Calculations on Sc2GeSe5 (P-1, triclinic) with r2SCAN+rVV10 yield a cell volume per atom of 25.4 Å3/atom. Calculations on Al2SeF4 (C2/m, monoclinic) with r2SCAN+rVV10 yield a cell volume per atom of 14.9 Å3/atom. With rev-vdW-DF2, we obtain for MoS3 (molybdenum(VI) sulfide) (R-3, rhombohedral) a cell volume per atom of 20.3 Å3/atom. Calculations on B3NO6 (C2, monoclinic) with r²SCAN yield a cell volume per atom of 32.4 Å3/atom. With GGA-PBEsol, we obtain for Mn3Si (trimanganese silicide) (Pm-3n, cubic) a cell volume per atom of 10.7 Å3/atom. Experimentally, Mn3Si (Fm-3m) has a volume of 11.71 Å³/atom (diffraction). With r²SCAN, we obtain for ScRu3Ge (scandium ruthenium germanide) (Fm-3m, cubic) a cell volume per atom of 15.3 Å3/atom. Calculations on chalcopyrite zinc germanium diarsenide with HSEsol yield a cell volume per atom of 22.1 Å3/atom. In experiments on it, the volume is 22.40 Å³/atom (diffraction). Calculations on Ti5V2FeC8 (titanium vanadium iron carbide) (I4/mmm, tetragonal) with r²SCAN yield a cell volume per atom of 9.6 Å3/atom.